First-principles data

* Ag3PSe4 [P-43m]: GGA-PBEsol ΔHf -0.02 eV per atom
* C2 Hf1 [P6/mmm]: rev-vdW-DF2 average DOS within approximately ±0.2 eV of the Fermi level 0.278 states/eV per atom, avg. Fermi velocity vF 8.744 10⁵ m/s
* O6 Ra2 Sr1 W1 [C2/m]: GGA-PBEsol bulk modulus 112 GPa
* KCuS [Cmcm]: N12 CBM effective mass 0.20 m0
* CrAu5 [Cmmm], -0.75% biaxial strain in the (001) plane: r²SCAN+rVV10 average DOS within approximately ±0.4 eV of the Fermi level 0.315 states/eV per atom, largest single-site spin moment (m_max) 3.948 μ_B
* orthorhombic SrCuO2: BEEF-vdW net magnetization 0.18 μ_B/atom
* As1 Ga1 Ta1 [P4/nmm]: PET-OMat-S (machine-learned potential) atomic volume 17.3 Å³/atom
* W2N [Pmmn]: r2SCAN meta-GGA calculated band gap 0.00 eV
* TiSiC2 [P3m1], at 12 GPa: PET-OMAD-S (machine-learned potential) atomic volume 10.9 Å³/atom
* Al1 O6 Sc1 Y2 [C2/m]: HSE12s calculated band gap 6.16 eV
* Cu3N [Pm-3m], +0.75% biaxial strain in the (001) plane: PBEsol+D3(BJ) (remark: without LO-TO splitting) highest phonon wavenumber at q = 0 (without LO–TO splitting) 744 cm⁻¹ [observed: Cu3N (cubic anti-ReO3, Pm-3m): highest zone-centre phonon 629.1 cm⁻¹ (film, FTIR reflectivity and transmissivity)]
* F6 Rb1 Tc1 [Fm-3m]: AM05 atomic volume 26.0 Å³/atom
* Ag3 B1 Mg1 [P6_3/mmc]: r2SCAN meta-GGA atomic volume 15.7 Å³/atom
* Mg7 Si4 Zn1 [P-43m]: SevenNet-0 (machine-learned potential) (remark: without LO-TO splitting) highest phonon wavenumber at q = 0 (without LO–TO splitting) 281 cm⁻¹
* Hg1 Se2 Zn1 [Cm], ε_[001] = +2%, uniaxial: Stillinger-Weber (force field) lowest optical phonon frequency at Γ (imaginary shown as negative) 51.34 cm⁻¹
* K2 Se1 [Fdd2]: HSE06 hybrid DFT calculated band gap 2.79 eV
* Au1 Ni1 Te1 [F-43m]: PET-OMat-S (machine-learned potential) lowest optical phonon frequency at Γ (imaginary shown as negative) 83.39 cm⁻¹
* K2 O2 Pd1 [Immm]: r2SCAN meta-GGA (remark: without LO-TO splitting) highest phonon wavenumber at q = 0 (without LO–TO splitting) 520 cm⁻¹
* Mg2Cd4S3Se3 [Cm], on the lattice of Mg2Pb4S3Se3: HSE06 hybrid DFT (remark: without LO-TO splitting) highest phonon wavenumber at q = 0 (without LO–TO splitting) 314 cm⁻¹
* Nb1 Ru3 [Pmm2]: HSE06 hybrid DFT average DOS within approximately ±0.2 eV of the Fermi level 0.796 states/eV per atom, avg. Fermi velocity vF 4.485 10⁵ m/s
* Bi1 O6 Sc1 Sr2 [R-3], fixed Ba2ScBiO6 cell: r2SCAN meta-GGA (remark: without LO-TO splitting) highest phonon wavenumber at q = 0 (without LO–TO splitting) 649 cm⁻¹
* Ti2Mo2N3 [I4/mmm]: vdW-DF-cx average DOS within approximately ±0.2 eV of the Fermi level 0.390 states/eV per atom
* B8 Nb1 V1 [C2/m], at a pressure of 12 GPa: GGA-PBEsol atomic volume 8.0 Å³/atom
* Ag1 Au1 Se2 [C2/m]: r2SCAN meta-GGA average of the 3 shortest interatomic distances from the Se site 2.523 Å